DFT results

## hexagonal SnSSe (P63mc)
DD-RSH-CAM results
theoretical direct gap Eg,dir: 2.009 eV

## trigonal Ga5Sb3N6As2 (P3m1)
r²SCAN-L results
average DOS within approximately ±0.4 eV of the Fermi level: 0.264 states/eV per atom

## monoclinic KAg2SbSe3S (Cm)
r2SCAN meta-GGA results
remark: doubtful: it relaxed to a cell whose proportions differ from the given one's by over 8%
heat of formation: -0.47 eV per atom

## rhombohedral Ca2Pd3Ag (R-3m)
DFT (PBEsol) results
remark: without LO-TO splitting
highest optical phonon frequency at Γ: 250 cm⁻¹

## tetragonal Sc2ZrZn (P4mm)
DFT (PBEsol) results
V/N: 20.7 Å3/atom

## tetragonal ScPd6Sb (P4/mmm)
r2SCAN meta-GGA results
average DOS within approximately ±0.2 eV of the Fermi level: 0.334 states/eV per atom

## orthorhombic silicon dioxide (C2221), +4.5% uniaxial strain parallel to [001]
r²SCAN+D3(BJ) results
remark: doubtful: the cell's symmetry or starting geometry may have kept it from a lower structure; without LO-TO splitting
highest optical phonon frequency at Γ: 1267 cm⁻¹
experiment: unstrained SiO2 (rutile (stishovite), P42/mnm): highest zone-centre phonon = 967 cm⁻¹ (Raman scattering)

## tetragonal VNb (P4/nmm)
HSE06 hybrid DFT results
average DOS within approximately ±0.2 eV of the Fermi level: 1.185 states/eV per atom
average Fermi velocity: 4.677 10⁵ m/s

## tetragonal Hf2GaBi3 (P-4m2), (001) in-plane biaxial strain of -4.5%
r2SCAN meta-GGA results
V/N: 22.6 Å3/atom

## monoclinic CsRb5C2O6F2 (Pm)
r2SCAN meta-GGA results
calculated density: 3.888 g/cc
average distance from each atom to its closest neighbor: 2.011 Å
unit-cell edge length a: 7.618 Å
unit-cell edge length b: 6.014 Å
lattice constant c: 7.653 Å
interaxial angle β in the conventional cell: 119.0 °

## cubic La2InGe (Fm-3m)
HSE06 hybrid DFT results
remark: doubtful: it includes the strain energy of another functional's geometry
heat of formation: -0.59 eV per atom

## tetragonal K2MnCl4Br2 (I4/mmm), +2.4% (001) biaxial strain, out-of-plane dimension fixed
MACE-MPA-0 (machine-learned potential) results
remark: without LO-TO splitting
highest optical phonon frequency at Γ: 319 cm⁻¹

## orthorhombic Ca2Au3Ga (Pmm2)
DFT (PBEsol) results
lowest optical phonon frequency at Γ (imaginary shown as negative): 47.79 cm⁻¹

## trigonal BaMg5P4 (P-3m1), +0.75% uniaxial strain parallel to [1-100]
r2SCAN meta-GGA results
static dielectric constant ε0: 18.9

## rhombohedral AgRhS2 (R-3m), constrained to the AuRhS2 lattice
HSE06 hybrid DFT results
average distance from each atom to its closest neighbor: 2.330 Å
mean bond length between the Ag site and its 2 nearest neighbours: 2.325 Å

## rhombohedral tungsten diboride (R-3m)
HSE06 hybrid DFT results
average DOS within approximately ±0.2 eV of the Fermi level: 0.256 states/eV per atom